rock-salt VC (Fm-3m) / PBE (remark: without LO-TO splitting) / highest phonon wavenumber at q = 0 (without LO–TO splitting) 542 cm⁻¹
2H-WTe2 / rev-vdW-DF2 (remark: doubtful) / directionally averaged hole effective mass (harmonic mean) 0.479 m_e
rhombohedral Y3AlN4 (R-3m) / PBEsol / compression modulus 182 GPa
orthorhombic KBiZr2O6 (Pmm2), at 5 GPa / MACE-MPA-0 (machine-learned potential) / average volume per atom 14.5 Å³/atom
trigonal Sn2Ge3Si7 (P3m1) / SevenNet-0 (machine-learned potential) / heat of formation 0.07 eV/atom
monoclinic Hg2ZnSe3 (C2) / PW91 / directionally averaged hole effective mass (harmonic mean) 0.652 m_e
cubic Sr3NCl3 (Pm-3m) / PBE+D3 / directionally averaged hole effective mass (harmonic mean) 0.540 m_e
trigonal NaTi2O3 (P-3m1), -3.6% uniaxial strain along [11-20] / PBE / DOS near E_F (about ±0.2 eV) 0.337 states/eV per atom / strain energy E_s 10.14 meV per atom / uniaxial stress (tension positive) -8.389 GPa
Au3Sn (Fm-3m) / TPSS / average volume per atom 19.1 Å³/atom
CdZnTe2 (P3m1), -1.5% uniaxial strain along [11-20] / PET-MAD-S 1.6 (machine-learned potential) / average volume per atom 31.6 Å³/atom
monoclinic RuCoCu4Al6 (P2/m), at 6 GPa / LDA / calculated E_g 0.00 eV
Pt3Cd3Ga2 (Pmm2), at 8 GPa / PBEsol / DOS near E_F (about ±0.2 eV) 0.333 states/eV per atom
orthorhombic Y3In5N8 (Cmm2), +2.4% biaxial strain in the (001) plane / rVV10 (remark: doubtful) / directionally averaged hole effective mass (harmonic mean) 0.543 m_e
orthorhombic CeNiSi2 (Cmcm), -1% biaxial strain in the (001) plane / PBE+rVV10L / DOS near E_F (about ±0.2 eV) 1.098 states/eV per atom
Hf2SnS6, atomically thin sheet / WC / electron effective mass 0.44 m_e
hexagonal MoSSe (P-6m2), -2.4% uniaxial strain along [1-100], other dimensions held / CHGNet 0.3.0+D3(BJ) (machine-learned potential) / lowest q = 0 optical phonon frequency ν_opt (minus sign if imaginary) 18.02 cm⁻¹
rhombohedral MgNiO2 (R-3m) / PET-OMat-S (machine-learned potential) (remark: without LO-TO splitting) / highest phonon wavenumber at q = 0 (without LO–TO splitting) 542 cm⁻¹
cubic Cs3Bi (Fm-3m), at 2 GPa / r²SCAN / average volume per atom 44.9 Å³/atom
orthorhombic Be3CuO4 (Amm2) / PBE (remark: without LO-TO splitting) / highest phonon wavenumber at q = 0 (without LO–TO splitting) 828 cm⁻¹
tetragonal ordered CdS0.5Se0.5 (P-4m2), -2.4% biaxial strain in the (001) plane / PBE / perpendicular strain ε_⊥ along the (001) normal 3.274 %
tetragonal TiCoIrAl (P4mm) / PBE / net magnetization 0.26 μB per atom
anatase TiO2 (I41/amd), started as C2/c / r²SCAN / energy relative to anatase 0.000 meV per atom
monoclinic ScSbSeTe2 (P21/m) / PBE+D3(BJ) / average volume per atom 28.6 Å³/atom
rhombohedral KAsO2 (R-3m) / PBE / directionally averaged hole effective mass (harmonic mean) 2.207 m_e
monoclinic ordered PbMgS1.75Se0.25 (Cm) / LDA / average volume per atom 26.1 Å³/atom
rhombohedral ordered CdSe0.2Te0.8 (R3m), -1.6% biaxial strain in the (0001) plane / bond-order (force field) / strain energy E_s 3.842 meV per atom / avg. in-plane stress (+ = tension) -1.198 GPa
2H-CuInO2 (P63/mmc) / SevenNet-l3i5+D3(BJ) (machine-learned potential) / average volume per atom 13.8 Å³/atom; vs experiment: CuInO2 (R-3m): volume 13.60 Å³/atom (diffraction)
tetragonal ordered Sn0.5Ge0.5 (I-4m2) / PBEsol / cell length a 5.433 Å / unit-cell parameter c 3.064 Å / density 7.026 g/cc / average nearest-neighbor distance 2.823 Å
orthorhombic ordered K0.5Li0.5TaO3 (Pmm2) / GW (G₀W₀@PBE) / calculated E_g (direct) 3.669 eV
tetragonal Li4NH (I41/a) / r²SCAN+D4 / total (electronic + ionic) dielectric constant 10.9
NbW2CN2 (Cm), +1.5% biaxial strain in the (001) plane, other dimensions held / PBEsol / average nearest-neighbor distance 2.184 Å / shortest W–X distance (X in the first shell) 2.162 Å / maximum first-shell bond length around tungsten 2.235 Å
Pb2TeS (Cm) / PET-OMat-S (machine-learned potential) / average volume per atom 32.6 Å³/atom